According to HSE06 hybrid DFT, CdPb6STe6 (space group R3m) ((0001) biaxial strain, ε = -0.75%) has a strain normal to the (0001) plane of 0.770 %. According to rev-vdW-DF2, PtIrGe (space group P-62m) has a volume of 15.5 Å³ per atom. According to PET-OMat-S+D3(BJ) (machine-learned potential), Be4TeO7 (space group F-43m) has a mean lattice thermal conductivity at 300 K of 58.86 W/(m K) and a mean lattice thermal conductivity at 300 K with a single isotope of each element of 62.12 W/(m K). At the BEEF-vdW level, GaMoB4 (space group Immm) shows a formation energy of 0.07 eV per atom. At the HSE06 hybrid DFT level, stannite SnCdCu2S4 (at 1.5 GPa) shows a volume of 21.1 Å³ per atom. At the WC level, wurtzite SiGe shows a calculated band gap of 0.36 eV. In the lab, Si0.5Ge0.5 (alloy, amorphous) shows an optical gap of 1.43 eV (film, hydrogenated a-Si,Ge:H, about 50 at.% Ge, magnetron sputtered, Tauc plot). At the DFT (PBEsol) level, B20 NiSi (uniaxially strained by -1.2% along [111]) (remark: without LO-TO splitting) shows a highest zone-center phonon of 390 cm⁻¹. In the lab, NiSi (Pnma) shows a highest zone-centre phonon of 398 cm⁻¹ (film, Raman scattering at room temperature). At the HSE06 hybrid DFT level, AlGa3InP5 (space group R3m) shows a lowest optical phonon at the zone centre (negative if imaginary) of 51.36 cm⁻¹. According to r2SCAN meta-GGA, VB2 (space group R-3m) (uniaxially strained by -1.6% along [0001]) has a lowest optical phonon at the zone centre (negative if imaginary) of 295.4 cm⁻¹. According to DFT (PBEsol), L12 AlNi3 has a density of states within about 0.2 eV of the Fermi level of 0.893 states/eV per atom, a mean Fermi velocity of 2.383 10⁵ m/s, a spin polarisation near the Fermi level of -38.61 % and a largest spin moment on one atom of 0.256 μB. Experimentally, it has an ordered moment of 0.075 μB (cubic Cu3Au type (L1_2), for Ni, magnetisation). According to r2SCAN meta-GGA, AgLaMgP2 (space group P3m1) has an electron effective mass of 0.55 electron masses. According to DFT (PBEsol), GaYF6 (space group Fm-3m) ((001) biaxial strain, ε = +1%) has a static dielectric constant of 6.3. According to r2SCAN+D3(BJ), V2W3C5 (space group Amm2) has a volume of 9.9 Å³ per atom. According to r2SCAN meta-GGA, MgBeGe2AsP3 (space group P1) has a bulk modulus of 76 GPa. According to DFT (PBEsol), InTl3K2Br6 (space group C2) ((001) biaxial strain, ε = +0.5%) has a lowest optical phonon at the zone centre (negative if imaginary) of 24.21 cm⁻¹, a mean electronic relative permittivity of 4.421 and a long-wavelength refractive index (mean over directions) of 2.103. At the vdW-DF3-opt2 level, Cd2SiO4 (space group I4/mmm) (on the lattice of Sr2SiO4) (remark: without LO-TO splitting) shows a highest zone-center phonon of 583 cm⁻¹. According to MS-B86bl, NiLaCa2Sr (space group P4/mmm) has a volume of 37.4 Å³ per atom. At the HSE12s+SOC level, PdPtMgSi (space group Pmmm) shows a density of states within about 0.2 eV of the Fermi level of 0.319 states/eV per atom and a mean Fermi velocity of 8.601 10⁵ m/s. At the DFT (PBEsol) level, GaInP2 (space group R3m) shows a lowest optical phonon at the zone centre (negative if imaginary) of 45.61 cm⁻¹, a mean lattice thermal conductivity at 300 K of 28.18 W/(m K), a lattice thermal conductivity across the c axis at 300 K of 29.99 W/(m K), a lattice thermal conductivity along the c axis at 300 K of 24.55 W/(m K) and a mean lattice thermal conductivity at 300 K with a single isotope of each element of 28.79 W/(m K). According to DFT (PBEsol), Na6Ga2As3P (space group Cm) (on the lattice of Na6Al2As3P) has a calculated band gap of 0.81 eV. According to rev-vdW-DF2, Au2GeSe3 (space group Imm2) has a formation energy of 0.02 eV per atom. According to HSE06 hybrid DFT, Mg2CaP2O8 (space group P-3) has a calculated band gap of 6.81 eV. At the HISS+SOC level, BiCa4SeSI (space group I-4m2) (remark: doubtful: the cell and its end members may not have kept one structure) shows an energy of mixing from Ca4BiSe2I and Ca4BiS2I in the I4/mmm structure of -2.320 meV/atom. According to HSE06 hybrid DFT, ZrIr2In (space group P4/mmm) has a formation energy of -0.73 eV per atom.